Computed values

Q: What does Stillinger-Weber (force field) give for cadmium telluride (CdTe) (+1.5% uniaxial deformation along [110])?
A: The atomic volume is 34.2 Å³/atom.
In experiments on unstrained CdTe (F-43m), the volume is 34.01 Å³/atom (diffraction).

Task: estimate the HSE result for LuLi5F8 in I-4m2.
Answer: lowest zone-center optical phonon frequency (negative if imaginary) 51.76 cm^-1

Task: estimate the GGA-PBEsol result for AuCuPd8 in Cmmm.
Answer: atomic volume 14.5 Å³/atom

Q: What does r²SCAN give for CdZnGeO4 in Imma?
A: The me* is 0.23 m_e.